Mg3S2Se (No. 9); DFT-HSE06; lattice constant a: 7.051 Å; lattice constant b: 12.22 Å; lattice constant c: 7.046 Å; density: 2.506 g/cm³; mean distance to the nearest neighbour: 2.471 Å; β of the conventional cell: 109.4 °
CdTiO3 (Pmc21), Zr substituting for Ti, 1 in 8; DFT-r2SCAN; lattice constant a: 7.701 Å; lattice constant b: 5.340 Å; lattice constant c: 5.473 Å; mean distance from the doped site to its 6 nearest neighbours: 2.081 Å; change in volume per atom: 2.115 %
L10 IrV; DFT-r2SCAN; lattice constant a: 2.737 Å; lattice constant c: 3.641 Å [measured: a = 2.748, c = 3.651 Å (diffraction)]
InCuCo (No. 63), Ga-for-In substitution, substitution level 1/8; DFT-PBEsol; lattice constant a: 4.040 Å; lattice constant b: 8.297 Å; lattice constant c: 4.996 Å; mean distance from the doped site to its 15 nearest neighbours: 2.858 Å; change in volume per atom: -1.854 %
Ni9Fe2Cr (No. 123), Mn-for-Fe substitution, substitution level 1/8; DFT-PBEsol; lattice constant a: 3.489 Å; lattice constant c: 10.49 Å; mean distance from the doped site to its 12 nearest neighbours: 2.487 Å; change in volume per atom: 0.133 %
CuSO3 (C2/m); r2SCAN+D3(BJ); lattice constant a: 6.405 Å; lattice constant b: 6.964 Å; lattice constant c: 6.678 Å
GaZnSc2 (No. 123), In-for-Ga substitution, substitution level 1/8; DFT-r2SCAN; lattice constant a: 4.724 Å; lattice constant c: 3.358 Å; mean distance from the doped site to its 8 nearest neighbours: 2.975 Å; change in volume per atom: 1.332 %
SnPd, (110) film, with a thickness of about 10 Å; DFT-PBEsol; lattice constant a: 6.288 Å; lattice constant b: 7.280 Å; mean distance to the nearest neighbour: 2.631 Å; height between the outermost atoms: 9.120 Å